Q: What does PBEsol give for Sc5SiS5 (C2/m)?
A: The atomic volume is 19.0 Å³ per atom.

Q: What does r2SCAN+rVV10 give for LiNa₃O₄Pt (Cm)?
A: The atomic volume is 12.4 Å³ per atom.

Task: estimate the r²SCAN result for famatinite-type Ga₃InN₄.
Answer: atomic volume 12.3 Å³ per atom

Q: What does HSE06 give for TiMnCoGe (F-43m)?
A: The atomic volume is 11.9 Å³ per atom.

As measured, HgI2 (I41/amd) has a volume of 39.68 Å³/atom (diffraction).
Q: What does r2SCAN+D3(BJ) give for HgI2 (I41/amd)?
A: The atomic volume is 41.0 Å³ per atom.

Task: estimate the r²SCAN result for Mn₂Rh₃Sb (P-3m1).
Answer: atomic volume 15.0 Å³ per atom

Task: estimate the EAM (force field) result for Al₄Cu₅ (I4/mmm).
Answer: atomic volume 12.6 Å³ per atom

Task: estimate the PBEsol result for Ag₃Au₂La₄ (P-3m1).
Answer: atomic volume 24.6 Å³ per atom